First-principles data

r2SCAN meta-GGA predicts that 3C-IrSrO3 has a particle elongation (Gibbs–Wulff construction) of 1.16, a flatness of the equilibrium crystal habit of 1.06, a Wulff area fraction of the main facet family of 28 %, a weighted surface energy γ̄ (Wulff shape) of 1.16 J/m2, a nanoparticle formation energy (size 5 nm) of -1.683 eV atom⁻¹ and a sphericity of the equilibrium crystal shape of 0.95. r2SCAN+rVV10 predicts that rucklidgeite (Bi2PbTe4) (spin polarization neglected) has a K0 of 33 GPa. In experiments on Bi2PbTe4 (R-3m), the bulk modulus is 41.5 GPa (powder, synchrotron X-ray diffraction in a diamond anvil cell). r2SCAN meta-GGA gives divanadium carbide [#164] a net magnetic moment μ of 0.00 Bohr magnetons per atom. r2SCAN meta-GGA gives hcp technetium [#194] a shear modulus of 131 GPa and a tensile modulus of 346 GPa. Measurements on it find a shear modulus of 123 GPa (hcp, polycrystal, 298 K) and a Young's modulus of 322 GPa (hcp, polycrystal, 298 K). HSE06 hybrid DFT gives Mg2NbN3 [C2/m] an E_f of -1.09 eV atom⁻¹. r2SCAN meta-GGA gives Be2RhNi [#225] a net magnetic moment μ of 0.00 Bohr magnetons per atom. r2SCAN meta-GGA gives the (10-13) surface of LiPdSi [P63/mmc] a WF of 3.90 eV. r2SCAN meta-GGA predicts that Na2ZrO3 [C2/m] has a shear modulus of 59 GPa and a tensile modulus of 146 GPa. r2SCAN meta-GGA gives a neutral vacancy on the Co sublattice in Co5Fe2 [#12] a M_tot(with vacancy) − M_tot(pristine) of -1.95 Bohr magnetons. r2SCAN meta-GGA gives LuZnGaO4 [C2/m] a shear modulus of 66 GPa and a tensile modulus of 175 GPa. r2SCAN+U predicts that MnDy2BaO5 [#62] has a K0 of 135 GPa. r2SCAN meta-GGA predicts that the (20-25) surface of Mg2RhCu3 [R-3m] has a surface energy γ of 1.52 J/m2.